Calculated properties

hexagonal Sn3Zn2O8 (space group P63mc, #186), Vac_Zn^0 (4-fold site), simulation box of 26 atoms by DFT (PBEsol) -> average nearest-neighbor outward relaxation at the defect site 0.101 Å, maximum displacement of a host atom from its unrelaxed position 0.138 Å
orthorhombic SnZnTi2 (space group Pmmm, #47), (110)-oriented surface, 11.8-Å-thick slab by PW91 (remark: doubtful: it includes the strain energy of another functional's geometry) -> surface energy 1.13 J/m2
orthorhombic MoW2Si6 (space group C222, #21), (001)-oriented surface, 19.8-Å-thick slab by DFT (PBE) (remark: doubtful: it includes the strain energy of another functional's geometry) -> surface energy 2.02 J/m2
hexagonal WNbO4 (space group P-6m2, #187), Vac_O^0 (next to 3 W), relative to the pure elements, supercell of 24 atoms by DFT (r2SCAN) (remark: doubtful: it includes the strain energy of another functional's geometry) -> ΔEf 4.86 eV
ordered W0.5Mo0.5S2, W_Mo^0 in a sheet, simulation box of 36 atoms by DFT (PBE) -> vertical distance between the top and bottom atoms 3.137 Å, average nearest-neighbor outward relaxation at the defect site 0.000 Å, maximum displacement of a host atom from its unrelaxed position 0.005 Å
orthorhombic lanthanum aluminate (LaAlO3) (space group Cmcm, #63), Ge_Al (site 2 of 2), site fraction 1/6 by DFT (PBEsol) -> cell spin magnetic moment 1 μ_B, largest atomic spin magnetic moment 0.151 μ_B
Na4MgAu (space group I422), neutral Au-on-Na antisite, 24-atom cell, from the pure elements by PET-OMAD-S (machine-learned potential) -> ΔEf -0.44 eV
NbW2Mo2 (space group Fmmm), (010) surface, 4.5 Å film by DFT (PBEsol) -> electron work function 4.54 eV
trigonal ZrPI (space group P3m1, #156) by PET-OMat-S+D3(BJ) (machine-learned potential) -> cell volume per atom 26.7 Å3/atom
fluorite-type SrCl2 (space group Fm-3m), Hg substituting for Sr, 1 in 16 by hybrid DFT (HSE06) -> computed largest Eg near the Fermi energy 4.586 eV, computed energy gap between occupied and unoccupied states 4.586 eV; vs experiment: undoped SrCl2 (Fm-3m): band gap 7.5 eV (Cl K and L2)
GaAlSb2 (space group Cm), (010) surface, 11.2 Å film by DFT (PBE) -> computed electronic band gap 0.00 eV
rhombohedral ordered Zr0.5Ti0.5N (space group R-3m, #166), Nb_Ti, site fraction 1/7 by PET-MAD-S 1.6 (machine-learned potential) -> energy of substitution 1.51 eV
In3GaAl2As2Sb4 (space group C2) by DFT (r2SCAN) -> crystallographic density Dx 6.376 g/cm3, average distance from each atom to its closest neighbor 2.751 Å, lattice constant a 7.763 Å, b-axis length 23.58 Å, cell length c 3.145 Å, β angle of the conventional unit cell 90.12 degrees
ordered W0.5Mo0.5Si2, (100)-oriented film, t_film ≈ 9 Å, surface ∥ parent {110}_tet by vdW-DF-cx -> computed electronic band gap 0.00 eV
cuprite (cuprous oxide), F_O, site fraction 1/8 by DFT (PBE) -> lattice constant a 4.368 Å, mean distance between the dopant and its 4 nearest neighbours 2.045 Å, ΔV_atom/V_atom 3.027 %
monoclinic SnGeSb4Te8 (space group C2/m, #12) by GLLB-SC -> mh* (harmonic average over directions) 0.050 m₀